K5CuPoO2 (P4/mmm), at 300 K by r²SCAN+rVV10 -> lattice component of thermal conductivity (κl) 1.7 W m-1 K-1, κL (isotopically pure) 1.7 W m-1 K-1, lattice thermal conductivity at a grain size of 100 nm 1.3 W m-1 K-1, lattice component of thermal diffusivity 1.3 mm²/s, isochoric heat capacity Cv 1.34 MJ/(m³ K), heat-capacity-weighted anharmonic linewidth (% of frequency) 3.1
orthorhombic MnCoGe (Pnma, no. 62), at T = 600 K by r²SCAN (remark: metallic, and in good metals electrons carry most of the heat; by PBEsol, their part is 22 W/(m K) at 300 K; the lattice part leaves out scattering by electrons, so may be too high) -> lattice thermal conductivity along the a axis 2.4 W m-1 K-1, lattice thermal conductivity along [010] 3.1 W m-1 K-1, lattice thermal conductivity along the c axis 3.3 W m-1 K-1
paramontroseite VO2 (Pnma, no. 62), at T = 300 K by r²SCAN+U -> lattice component of thermal conductivity (κl) 12 W m-1 K-1, κL (isotopically pure) 12 W m-1 K-1, lattice thermal conductivity at a grain size of 100 nm 7.6 W m-1 K-1, lattice component of thermal diffusivity 4.3 mm²/s, isochoric heat capacity Cv 2.80 MJ/(m³ K), heat-capacity-weighted anharmonic linewidth (% of frequency) 2.5; vs lab value: VO2 (P21/c): thermal conductivity = 3.5 W/(m K) (polycrystal, 99% dense, 295 K, laser flash)
monoclinic Mg(HSeO3)2 (P21/c, no. 14), at T = 300 K by r²SCAN -> lattice thermal conductivity along the a axis 3.6 W m-1 K-1, lattice thermal conductivity along [010] 2.6 W m-1 K-1, lattice thermal conductivity along the c axis 3.3 W m-1 K-1
tetragonal NdZnSbO (P4/nmm, no. 129), at T = 600 K by r²SCAN -> lattice component of thermal conductivity (κl) 1.7 W m-1 K-1, κL (isotopically pure) 1.7 W m-1 K-1, lattice thermal conductivity at a grain size of 100 nm 1.4 W m-1 K-1, lattice component of thermal diffusivity 0.88 mm²/s, isochoric heat capacity Cv 1.94 MJ/(m³ K), heat-capacity-weighted anharmonic linewidth (% of frequency) 5.7
trigonal FeIrBr6 (P-31c, no. 163), at T = 600 K by r²SCAN+U+rVV10 -> lattice component of thermal conductivity (κl) 1.3 W m-1 K-1, κL (isotopically pure) 1.3 W m-1 K-1, lattice thermal conductivity at a grain size of 100 nm 1.1 W m-1 K-1, lattice component of thermal diffusivity 0.84 mm²/s, isochoric heat capacity Cv 1.54 MJ/(m³ K), heat-capacity-weighted anharmonic linewidth (% of frequency) 3.1
monoclinic Ga2Te5 (C2/m, no. 12), at T = 600 K by r²SCAN+rVV10 -> lattice thermal conductivity along the a axis 0.41 W m-1 K-1, lattice thermal conductivity along [010] 2.7 W m-1 K-1, lattice thermal conductivity along the c axis 0.56 W m-1 K-1
zircon-type LuVO4 (I41/amd, no. 141), at T = 300 K by r²SCAN -> lattice thermal conductivity along the a axis 6.4 W m-1 K-1, lattice thermal conductivity along [010] 6.4 W m-1 K-1, lattice thermal conductivity along the c axis 7.8 W m-1 K-1; vs lab value: thermal conductivity = 8 W/(m K) (single crystal, along c, undoped, approximate literature average)
trigonal PdSnF6 (P-31c, no. 163), at T = 300 K by r²SCAN -> lattice thermal conductivity along the a axis 3.5 W m-1 K-1, lattice thermal conductivity along [010] 3.5 W m-1 K-1, lattice thermal conductivity along the c axis 5.5 W m-1 K-1
dolomite CaMg(CO3)2 (R-3), at 600 K by r²SCAN -> lattice thermal conductivity along the a axis 3.7 W m-1 K-1, lattice thermal conductivity along [010] 3.7 W m-1 K-1, lattice thermal conductivity along the c axis 3.0 W m-1 K-1
cubic Mg6TiO8 (Fm-3m, no. 225), at T = 600 K by r²SCAN -> lattice component of thermal conductivity (κl) 6.1 W m-1 K-1, κL (isotopically pure) 6.2 W m-1 K-1, lattice thermal conductivity at a grain size of 100 nm 4.9 W m-1 K-1, lattice component of thermal diffusivity 1.6 mm²/s, isochoric heat capacity Cv 3.83 MJ/(m³ K), heat-capacity-weighted anharmonic linewidth (% of frequency) 3.5
orthorhombic PtGeS (Pca21, no. 29), at T = 600 K by r²SCAN -> lattice component of thermal conductivity (κl) 10 W m-1 K-1, κL (isotopically pure) 11 W m-1 K-1, lattice thermal conductivity at a grain size of 100 nm 6.2 W m-1 K-1, lattice component of thermal diffusivity 4.4 mm²/s, isochoric heat capacity Cv 2.36 MJ/(m³ K), heat-capacity-weighted anharmonic linewidth (% of frequency) 0.69
tetragonal ordered Ba0.5Ca0.5ScF5 (I4/mmm, no. 139), at T = 300 K by r²SCAN -> lattice thermal conductivity along the a axis 2.2 W m-1 K-1, lattice thermal conductivity along [010] 2.2 W m-1 K-1, lattice thermal conductivity along the c axis 1.9 W m-1 K-1
monoclinic AgInGa4Te8 (C2, no. 5), at T = 300 K by r²SCAN+rVV10 -> lattice component of thermal conductivity (κl) 2.6 W m-1 K-1, κL (isotopically pure) 2.6 W m-1 K-1, lattice thermal conductivity at a grain size of 100 nm 1.4 W m-1 K-1, lattice component of thermal diffusivity 2.0 mm²/s, isochoric heat capacity Cv 1.27 MJ/(m³ K), heat-capacity-weighted anharmonic linewidth (% of frequency) 1.2
D022 VPt3, at T = 600 K by r²SCAN (remark: metallic, and in good metals electrons carry most of the heat; the lattice part leaves out scattering by electrons, so may be too high) -> lattice component of thermal conductivity (κl) 2.9 W m-1 K-1, κL (isotopically pure) 2.9 W m-1 K-1, lattice thermal conductivity at a grain size of 100 nm 2.5 W m-1 K-1, lattice component of thermal diffusivity 1.1 mm²/s, isochoric heat capacity Cv 2.78 MJ/(m³ K), heat-capacity-weighted anharmonic linewidth (% of frequency) 2.7
orthorhombic MgPd3O6 (Cmmm, no. 65), at T = 600 K by r²SCAN -> lattice component of thermal conductivity (κl) 12 W m-1 K-1, κL (isotopically pure) 12 W m-1 K-1, lattice thermal conductivity at a grain size of 100 nm 7.4 W m-1 K-1, lattice component of thermal diffusivity 3.3 mm²/s, isochoric heat capacity Cv 3.46 MJ/(m³ K), heat-capacity-weighted anharmonic linewidth (% of frequency) 2.7